Computed values

Within Boltzmann equation in PET-MAD, on a structure that the potential relaxed and DFT didn't, ZnGa2O4 (zinc gallate) (Fd-3m, No. 227) (temperature: 300) is found to have an off-diagonal share of the lattice thermal conductivity at 300 K in an MLIP-based BTE calculation of 3.65 %, a MLIP-BTE ratio of four-phonon to total scattering for heat-conducting modes at T = 300 K of 3.8 %, a Λ at κ_cum/κL = 0.5 (MLP-based phonon BTE, 300 K) of 114.0 nm, an a-axis lattice thermal conductivity at 300 K (BTE, machine-learned potential) of 21.10 W/m·K, a κph,b (300 K, MLIP + BTE) of 21.10 W/m·K and a lattice thermal conductivity along the c axis at 300 K (BTE, MLIP) of 21.10 W/m·K. Experimentally, it has a thermal conductivity of 22.1 W/(m K) (single crystal, 295 K, laser flash diffusivity) and a thermal conductivity of 22.1 W/(m K) (spinel, single crystal, 298 K).

Within Boltzmann equation in PET-MAD, on a structure that the potential relaxed and DFT didn't, LaCuOS (lanthanum copper oxysulfide) (P4/nmm, No. 129) (temperature: 300) is found to have an off-diagonal share of the lattice thermal conductivity at 300 K in an MLIP-based BTE calculation of 4.84 %, a MLIP-BTE ratio of four-phonon to total scattering for heat-conducting modes at T = 300 K of 13.9 %, a Λ at κ_cum/κL = 0.5 (MLP-based phonon BTE, 300 K) of 6.2 nm, an a-axis lattice thermal conductivity at 300 K (BTE, machine-learned potential) of 4.71 W/m·K, a κph,b (300 K, MLIP + BTE) of 4.71 W/m·K and a lattice thermal conductivity along the c axis at 300 K (BTE, MLIP) of 1.11 W/m·K.

Sc2TiO5 (Cmc21, No. 36) (temperature: 300) was studied in Boltzmann equation in PET-MAD, on a structure that the potential relaxed and DFT didn't, where its off-diagonal share of the lattice thermal conductivity at 300 K in an MLIP-based BTE calculation equals 10.34 %, its MLIP-BTE ratio of four-phonon to total scattering for heat-conducting modes at T = 300 K equals 9.7 %, its Λ at κ_cum/κL = 0.5 (MLP-based phonon BTE, 300 K) equals 24.3 nm, its a-axis lattice thermal conductivity at 300 K (BTE, machine-learned potential) equals 7.95 W/m·K, its κph,b (300 K, MLIP + BTE) equals 6.07 W/m·K and its lattice thermal conductivity along the c axis at 300 K (BTE, MLIP) equals 6.07 W/m·K.

Ca3N2 (calcium nitride) (Ia-3, No. 206) (temperature: 300, grain: 20) was studied in Boltzmann equation in PET-MAD, on a structure that the potential relaxed and DFT didn't, where its off-diagonal share of the lattice thermal conductivity at 300 K in an MLIP-based BTE calculation equals 15.14 %, its MLIP-BTE ratio of four-phonon to total scattering for heat-conducting modes at T = 300 K equals 2.8 %, its Λ at κ_cum/κL = 0.5 (MLP-based phonon BTE, 300 K) equals 43.4 nm, its a-axis lattice thermal conductivity at 300 K (BTE, machine-learned potential) equals 5.45 W/m·K, its κph,b (300 K, MLIP + BTE) equals 5.45 W/m·K and its lattice thermal conductivity along the c axis at 300 K (BTE, MLIP) equals 5.45 W/m·K.

Within Boltzmann equation in PET-OMat, on a structure that the potential relaxed and DFT didn't, Ni3TeO6 (nickel orthotellurate) (Ia-3, No. 206) (temperature: 300) is found to have an off-diagonal share of the lattice thermal conductivity at 300 K in an MLIP-based BTE calculation of 13.94 %, a MLIP-BTE ratio of four-phonon to total scattering for heat-conducting modes at T = 300 K of 6.3 %, a Λ at κ_cum/κL = 0.5 (MLP-based phonon BTE, 300 K) of 63.7 nm, an a-axis lattice thermal conductivity at 300 K (BTE, machine-learned potential) of 5.40 W/m·K, a κph,b (300 K, MLIP + BTE) of 5.40 W/m·K and a lattice thermal conductivity along the c axis at 300 K (BTE, MLIP) of 5.40 W/m·K.

Within Boltzmann equation in PET-OMat, on a structure that the potential relaxed and DFT didn't, Cr2SiO4 (chromium(II) orthosilicate) (Fddd, No. 70) (temperature: 300) is found to have an off-diagonal share of the lattice thermal conductivity at 300 K in an MLIP-based BTE calculation of 9.84 %, a MLIP-BTE ratio of four-phonon to total scattering for heat-conducting modes at T = 300 K of 16.5 %, a Λ at κ_cum/κL = 0.5 (MLP-based phonon BTE, 300 K) of 13.5 nm, an a-axis lattice thermal conductivity at 300 K (BTE, machine-learned potential) of 5.19 W/m·K, a κph,b (300 K, MLIP + BTE) of 2.90 W/m·K and a lattice thermal conductivity along the c axis at 300 K (BTE, MLIP) of 8.59 W/m·K.

Within Boltzmann equation in PET-MAD, on a structure that the potential relaxed and DFT didn't, spinel Y2MgSe4 (temperature: 300) is found to have an off-diagonal share of the lattice thermal conductivity at 300 K in an MLIP-based BTE calculation of 3.55 %, a MLIP-BTE ratio of four-phonon to total scattering for heat-conducting modes at T = 300 K of 6.9 %, a Λ at κ_cum/κL = 0.5 (MLP-based phonon BTE, 300 K) of 87.8 nm, an a-axis lattice thermal conductivity at 300 K (BTE, machine-learned potential) of 5.80 W/m·K, a κph,b (300 K, MLIP + BTE) of 5.80 W/m·K and a lattice thermal conductivity along the c axis at 300 K (BTE, MLIP) of 5.80 W/m·K.

Within Boltzmann equation in PET-MAD, on a structure that the potential relaxed and DFT didn't, MgGeN2 (magnesium germanium nitride) (Pna21, No. 33) (temperature: 300) is found to have an off-diagonal share of the lattice thermal conductivity at 300 K in an MLIP-based BTE calculation of 0.00 %, a MLIP-BTE ratio of four-phonon to total scattering for heat-conducting modes at T = 300 K of 2.0 %, a Λ at κ_cum/κL = 0.5 (MLP-based phonon BTE, 300 K) of 264.7 nm, an a-axis lattice thermal conductivity at 300 K (BTE, machine-learned potential) of 61.13 W/m·K, a κph,b (300 K, MLIP + BTE) of 59.89 W/m·K and a lattice thermal conductivity along the c axis at 300 K (BTE, MLIP) of 67.58 W/m·K.